Hf-Sn compound Hf$_{2}$Sn (P6$_{3}$/mmc, no. 194) by HSE06 -> theoretical band gap 0.00 eV
uranium palladium silicide UPd2Si2 (I4/mmm), +1.2% isotropic strain within the (001) plane by MS1 -> theoretical band gap 0.00 eV; vs experiment: unstrained UPd2Si2 (ThCr2Si2 type, I4/mmm): band gap 0 eV (a metal, no gap)
orthorhombic GeS (Pnma, no. 62) by PET-OMAD-S (machine-learned potential) (remark: doubtful: it includes the strain energy of another functional's geometry) -> energy of formation -0.31 eV/atom; vs experiment: formation enthalpy -17 kcal/mol, or -0.369 eV/atom (298 K)
cadmium mercury zinc telluride (CdHg$_{3}$Zn$_{3}$Te$_{7}$) (R3m, no. 160) by SevenNet-l3i5 (machine-learned potential) -> elastic constant C44 12.44 GPa, Poisson's ratio (Hill average) 0.326, longitudinal speed of sound in a polycrystal 2.959 km/s, transverse speed of sound in a polycrystal 1.502 km/s, elastic Debye temperature 155.4 K
cobalt iridium hafnium silicide (CoIrHf$_{3}$Si$_{4}$) (Cm, no. 8) by r2SCAN -> volume 15.6 Å³/atom
C$_{18}$H$_{12}$N$_{2}$O$_{2}$ (C2, no. 5), at 2 GPa by rVV10 -> lowest optical phonon at the zone centre (negative if imaginary) 65.17 cm⁻¹
Ni-Au-Ag-In compound NiAuAgIn$_{2}$ (P3m1, no. 156) by r2SCAN -> lattice constant a 4.461 Å, lattice constant c 5.523 Å, density 10.35 g/cm³, mean distance to the nearest neighbour 2.684 Å, shortest distance from Ni to its first shell of neighbours 2.616 Å, longest distance from Ni to its first shell of neighbours 3.093 Å
TiAl3-type TaPd$_{3}$, +1% biaxial strain in the (110) plane, other dimensions held by r2SCAN -> density of states within about 0.2 eV of the Fermi level 0.348 states/eV per atom, mean Fermi velocity 5.481 10⁵ m/s, energy relative to the unstrained cell 4.998 meV/atom, mean in-plane stress, positive in tension 5.080 GPa
CuSn2Sb3 (Cm), +1% biaxial strain in the (001) plane by r2SCAN -> longest distance from Cu to its first shell of neighbours 2.574 Å, strain normal to the (001) plane -0.615 %
scandium gallium nitride (Sc$_{5}$Ga$_{3}$N$_{8}$) (C222, no. 21) by DD-RSH-CAM -> onset of strong absorption (10 per μm) 3.528 eV, reflectance at 589 nm 23.73 %, refractive index at 589 nm 2.899, extinction coefficient at 589 nm 0.000, refractive index at 193 nm 2.749, extinction coefficient at 193 nm 1.387
barium cobalt fluoride (BaCo$_{2}$F$_{6}$) (P$\bar{3}$1m, no. 162) by r2SCAN -> lattice constant a 5.395 Å, lattice constant c 5.560 Å, density 4.374 g/cm³, mean distance to the nearest neighbour 2.103 Å
lithium nitride (Li$_{3}$N) (P6/mmm, no. 191) by PBEsol -> lowest optical phonon at the zone centre (negative if imaginary) -96.72 cm⁻¹
Pb4GaTaO8 (Cmmm) by PBEsol -> volume 14.2 Å³/atom
Na$_{3}$ClI$_{2}$ (Imm2, no. 44) by PBEsol -> shear modulus (Hill average) 1.48 GPa, Young's modulus (Hill average) 4.28 GPa, Poisson's ratio (Hill average) 0.443, longitudinal speed of sound in a polycrystal 2.358 km/s, transverse speed of sound in a polycrystal 0.757 km/s
Co-Sn compound Co$_{7}$Sn$_{3}$ (C2/m, no. 12) by PBEsol -> density 9.913 g/cm³, mean distance to the nearest neighbour 2.494 Å, lattice constant a 13.42 Å, lattice constant b 3.838 Å, lattice constant c 5.206 Å, β of the conventional cell 106.1 °
Ti3AuIn2 (P4/mmm) by MACE-MPA-0 (machine-learned potential) (remark: without LO-TO splitting) -> top optical phonon 205 cm-1
molybdenum manganese germanide (MoMnGe) (P$\bar{6}$2m, no. 189) by PBEsol+DMFT -> largest lasting moment of a d shell in the paramagnet 2.011 μB, largest instantaneous moment of a d shell 2.640 μB
zirconium iridium copper silicide (Zr$_{2}$Ir$_{3}$CuSi$_{4}$) (P$\bar{4}$m2, no. 115), +1% biaxial strain in the (001) plane by r2SCAN -> lattice constant a 3.965 Å, lattice constant c 9.920 Å, density 9.957 g/cm³, mean distance to the nearest neighbour 2.476 Å, shortest distance from Si to its first shell of neighbours 2.311 Å, longest distance from Si to its first shell of neighbours 2.395 Å
titanium silicide (TiSi) (P4/mmm, no. 123) by SG4 (remark: doubtful) -> mean Fermi velocity 4.935 10⁵ m/s
t-Se by LDA (remark: doubtful: it relaxed to a cell whose proportions differ from the given one's by over 8%) -> bulk modulus 41 GPa; vs experiment: bulk modulus 9 GPa
full-Heusler ZrCo2Ga (Fm-3m), +2% biaxial strain in the (001) plane by PBEsol -> net moment 0.24 μB/atom
TiW2Al2 (P4/mbm) by HSE06 -> volume 15.3 Å³/atom
HfSn$_{3}$S$_{4}$Se$_{2}$Te$_{2}$ (Cm, no. 8) by HSE06+D3(BJ) -> theoretical band gap 0.00 eV
SrLa2SnO6 (R-3) by HSE06 -> theoretical band gap 5.37 eV
Ge2SiC (R3m) by HSE06 -> volume 16.1 Å³/atom
C$_{6}$H$_{5}$N$_{3}$OS (P2$_{1}$, no. 4), at 2 GPa by rVV10 -> volume 9.4 Å³/atom; vs experiment: C6H5N3OS (P21) at ambient pressure: volume 10.86 Å³/atom (diffraction)
calcium magnesium titanium nitride (CaMg$_{3}$Ti$_{4}$N$_{8}$) (P1, no. 1) by PET-MAD-S 1.6 (machine-learned potential) -> energy of formation -1.53 eV/atom
LiHg$_{2}$InSe$_{2}$S$_{2}$ (P$\bar{4}$, no. 81) by rSCAN -> theoretical smallest direct gap 1.004 eV
YTaN$_{2}$O (Pmc2$_{1}$, no. 26), at 5 GPa by MACE-MPA-0 (machine-learned potential) (remark: doubtful: it relaxed to a cell whose proportions differ from the given one's by over 8%) -> volume 12.6 Å³/atom
CSi$_{5}$ (C222, no. 21), +3% biaxial strain in the (010) plane by PBEsol -> energy relative to the unstrained cell 17.55 meV/atom, mean in-plane stress, positive in tension 5.486 GPa
Fe-Pd-Ni compound FePd$_{2}$Ni (I4/mmm, no. 139) by PBEsol -> density 10.54 g/cm³, mean distance to the nearest neighbour 2.614 Å, lattice constant a 3.779 Å, lattice constant c 7.225 Å, mean distance from the Pd site to its 12 nearest neighbours 2.633 Å
RuIrCo (P3m1), at 8 GPa by PBEsol -> density of states within about 0.2 eV of the Fermi level 1.049 states/eV per atom, spin polarisation near the Fermi level 2.24 %, largest spin moment on one atom 1.438 μB, orbital moment of the most magnetic element 0.079 μB